Computed values

Formula & Symmetry & System & Theory & Remark & Result & observed \\
\hline
As2 In3 P1 & I-4m2, tetragonal & ε_biax = +3% in the (001) plane, all other strains zero & SevenNet-l3i5 (machine-learned potential) & - & energy relative to the unstrained cell 16.64 meV/atom; mean in-plane stress, positive in tension 2.915 GPa & - \\
karrooite (magnesium dititanate) & - & (100) biaxial strain, ε = +1% & SCAN & doubtful & hole mass (harmonic mean over directions) 1.116 m_e & - \\
Cr3 O8 Si1 & Pmmm, orthorhombic & +1.6% axial strain in the [001] direction & DFT (PBE) & - & magnetic moment 0.5 μB/atom & - \\
C1 N1 Zr2 & P4/mmm, tetragonal & +1.5% axial strain in the [001] direction & DFT (LDA) & - & calculated band gap 0.0 eV & - \\
As1 B2 O8 P1 & I-4, tetragonal & - & PBEsol+U & - & calculated smallest direct gap 4.838 eV & - \\
Cu1 Mg1 O2 & P-6m2, hexagonal & - & PBE+D3(BJ) & doubtful & density of states within about 0.4 eV of the Fermi level 0.575 states/eV per atom; spin polarisation near the Fermi level -20.91 % & - \\
ordered PbZr0.5Ti0.5O3 & P4mm, tetragonal & (100) biaxial strain, ε = -2% & PET-MAD-S 1.6+D3(BJ) (machine-learned potential) & - & energy relative to the unstrained cell 7.574 meV/atom; mean in-plane stress, positive in tension -4.745 GPa & - \\
Al1 As2 Ga2 N1 & P3m1, trigonal & - & PET-MAD-S 1.6 (machine-learned potential) & - & shear modulus (Hill average) 42.94 GPa; Young's modulus (Hill average) 111.2 GPa; elastic constant C11 139.2 GPa; elastic constant C12 68.68 GPa; elastic constant C13 49.46 GPa; elastic constant C33 203.1 GPa & - \\
Bi1 Cl2 Cu1 O1 & Cmcm, orthorhombic & - & MACE-MPA-0+D3(BJ) (machine-learned potential) & - & lowest optical phonon at the zone centre (negative if imaginary) -124.2 cm⁻¹ & - \\
S2 Se2 Sn1 Zr1 & P3m1, trigonal & +1% axial strain in the [1-100] direction & PBE+D3(BJ) & - & mean transverse strain -0.231 % & - \\
RbTlTe2 & P63/mmc & - & WC & without LO-TO splitting & highest zone-center phonon 123 cm-1 & - \\
TaNbO5 & I4mm & at 4 GPa & DFT (PBEsol) & doubtful & hole mass (harmonic mean over directions) 1.457 m_e & - \\
Ag2 Au1 Sb2 & Aea2, orthorhombic & - & DFT (PBEsol) & - & density 9.903 g/cm³; mean distance to the nearest neighbour 2.758 Å; lattice constant a 7.099 Å; lattice constant b 7.037 Å; lattice constant c 8.811 Å; mean distance from the Sb site to its 9 nearest neighbours 3.038 Å & - \\
CdHg3STe3 & Pmm2 & - & PET-OMAD-S (machine-learned potential) & - & volume 32 Å³/atom & - \\
ordered TiTa0.5Nb0.5Ru2 & P4/mmm, tetragonal & +2% axial strain in the [110] direction & DFT (PBE) & - & volume 15 Å³/atom & - \\
tetragonal hafnium(IV) oxide & - & under uniaxial strain of +2% in the [001] direction, other dimensions fixed & DFT (PBE) & - & energy relative to the unstrained cell 3.021 meV/atom; uniaxial stress, positive in tension 5.011 GPa & - \\
bismuth(III) bromide (BiBr3) & - & sheet & HSE06@PBE & - & calculated smallest direct gap 3.957 eV & - \\
Ag2 In2 S5 Zn1 & P3m1, trigonal & - & DFT (LDA) & doubtful: it includes the strain energy of another functional's geometry & formation energy -0.3 eV/atom & - \\
L12 ScGa3 & - & - & DFT (PBEsol) & - & density of states within about 0.2 eV of the Fermi level 0.412 states/eV per atom & - \\
Sn2GeSi & Pmm2 & +0.5% biaxial strain in the (001) plane & PET-OMat-S (machine-learned potential) & - & volume 29 Å³/atom & - \\
LiRuY2 & Fm-3m & - & PBE+SOC & - & density of states within about 0.2 eV of the Fermi level 0.634 states/eV per atom; mean Fermi velocity 4.484 10⁵ m/s & - \\
Co4GeSi3 & P21 & +2.25% shear strain between [100] and [010] & SevenNet-l3i5 (machine-learned potential) & - & energy relative to the unstrained cell 1.579 meV/atom; shear stress 1.988 GPa & - \\
Ba1 C2 Cl2 N2 S2 Sn1 & Pm, monoclinic & (001) biaxial strain, ε = +1.6% & HSE06@PBE & doubtful: the step to a band edge, which was taken from another method's bands, may not hold here & calculated smallest direct gap 3.737 eV & - \\
Sr2BiNbO6 & Pmm2 & - & DFT (PBE) & doubtful & hole mass (harmonic mean over directions) 1.131 m_e & - \\
Ge2 N4 Si1 & P21/m, monoclinic & (001) biaxial strain, ε = -1.5% & DFT (LDA) & - & calculated smallest direct gap 3.669 eV & - \\
Hf3 In1 N4 & Pm-3m, cubic & - & DFT (PBE) & - & volume 12 Å³/atom & - \\
C1 Cu3 Se1 & Pmmm, orthorhombic & - & DFT (PBE) & - & volume 14 Å³/atom & - \\
rutile germanium(IV) oxide & P42/mnm, tetragonal & -1% axial strain in the [001] direction & DFT (PBEsol) & - & electron effective mass 0.24 m_e & - \\
AlB3N4 & Imm2 & - & DFT (LDA) & - & calculated band gap 2.3 eV & - \\
K1 La1 Nb1 O6 Ti1 & F-43m, cubic & - & DFT (PBEsol) & - & density of states within about 0.2 eV of the Fermi level 0.209 states/eV per atom & - \\
VBGe2 & P3m1 & - & DFT (r2SCAN) & without LO-TO splitting & highest zone-center phonon 515 cm-1 & - \\
Cr3 P1 & I-42m, tetragonal & - & DFT (PBE) & doubtful: it includes the strain energy of another functional's geometry & formation energy -0.3 eV/atom & Cr3 P1 (I-4): formation enthalpy = -184 kJ/mol, or -0.477 eV per atom (give or take 0.017, at 298 K, from vapour pressures by Knudsen effusion) \\